Simulation summary

crystal & space group & case & lab value & theory & remark & result \\
\hline
Ca2VO4 & Pbam, orthorhombic & (010)-layered antiferromagnetic order & - & HSE06 & - & computed minimum direct energy gap 3.375 eV; largest single-site spin moment (m_max) 1.010 Bohr magnetons \\
L10 NiPt & - & shear strain of +3% between the [001] and [100] directions & unstrained Ni0.5Pt0.5 (alloy, Fm-3m): ordered moment = 0.28 μB (for Ni, magnetic diffuse neutron scattering) & LDA & - & density of states N(E) averaged over approximately EF ± 0.2 eV 1.772 states/eV per atom; average Fermi velocity 2.920 10⁵ m/s; DOS spin polarization near EF -23.56 %; largest single-site spin moment (m_max) 0.460 Bohr magnetons; energy relative to the unstrained structure 4.978 meV per atom; shearing stress (τ) 4.115 GPa \\
SnSe2 (tin diselenide) & P63/mmc, hexagonal & - & SnSe2 (P-3m1): volume = 25.73 Å³/atom (diffraction) & rev-vdW-DF2 & - & volume 25.0 A^3/atom \\
Cd3Hg2ZnS6 & P3m1, trigonal & - & - & MACE-MPA-0 (machine-learned potential) & - & min. optical phonon freq. at Γ (imag. as negative) 21.34 1/cm \\
ordered Sr0.5Ca0.5Co2As2 & I422, tetragonal & - & - & vdW-DF3-opt2 & - & volume 16.4 A^3/atom \\
Pb5SnS5Te & P3m1, trigonal & - & - & HSE06 & - & computed minimum direct energy gap 0.834 eV \\
corundum-type Mg4Ta2O9 & - & under biaxial strain of +0.75% in the (0001) plane & - & r2SCAN & doubtful & hole effective mass (harmonic mean over directions) 2.785 m₀ \\
Ag2HgSiS3Te & Cm, monoclinic & under biaxial strain of +1% in the (010) plane & - & HSE06 & - & distance from silicon to the furthest atom in its first coordination sphere 2.135 angstrom; ε⊥ (normal to the (010) plane) -1.012 % \\
InSbS2 & C2/m, monoclinic & - & - & HSE06 & - & computed minimum direct energy gap 1.321 eV \\
Nb5Zn & P4/mmm, tetragonal & - & - & MACE-MPA-0 (machine-learned potential) & - & volume 17.6 A^3/atom \\
PdRuSi2 & P4mm, tetragonal & - & - & LDA & - & density of states N(E) averaged over approximately EF ± 0.2 eV 0.550 states/eV per atom; average Fermi velocity 2.572 10⁵ m/s \\
SiO2 & P21/c & - & - & PBEsol & - & minimum first-shell coordination distance d_min of Si 1.605 angstrom; distance from silicon to the furthest atom in its first coordination sphere 1.625 angstrom \\
VCoGe & F-43m & - & - & PBEsol & - & ρ 7.507 g/cc; average nearest-neighbor distance ⟨dNN⟩ 2.358 angstrom; unit-cell edge length a 5.445 angstrom; closest interatomic contact involving cobalt 2.358 angstrom \\
Zr2CrMnCo2 & Cmcm, orthorhombic & - & - & HSEsol & - & magnetic moment per atom 1.05 μB/atom \\
ZnGaNO & Pca21, orthorhombic & - & - & PBE0 & - & computed minimum direct energy gap 3.323 eV; median photon energy of the optical transitions 10.34 eV \\
Pt3In & I4/mmm & +2.4% uniaxial strain along [110] & unstrained Pt3In (Pm-3m): volume = 15.86 Å³/atom (diffraction) & LDA & - & volume 15.9 A^3/atom \\
TaPd2 & Immm & - & - & HSE06 & - & computed band gap 0.00 eV \\
Ta2PdS6 & C2/m & +1.5% biaxial strain in the (001) plane & - & HISS & - & computed minimum direct energy gap 1.232 eV \\
Co5Ni7 & Cmmm, orthorhombic & - & - & PBEsol & - & ΔHf 0.00 eV per atom \\
Cu2PtAl3 & P4/mmm & - & - & EAM (force field) & doubtful: it relaxed to a cell whose proportions differ from the given one's by over 8% & volume 14.8 A^3/atom \\
BaAg2GeS4 & I222, orthorhombic & - & - & PBEsol & - & bulk modulus K 46 GPa \\
C26H28N4O2 & P21/c & - & volume = 9.32 Å³/atom (243 K, diffraction) & HSE06+D3(BJ) & doubtful: the cell isn't fully relaxed & volume 9.1 A^3/atom \\
Au3PS4 & P-43m & - & - & GAM & - & min. optical phonon freq. at Γ (imag. as negative) -36.32 1/cm \\
Au & Fm-3m & +0.75% biaxial strain in the (111) plane & - & r2SCAN & - & imaginary refractive index (193 nm) 1.293 \\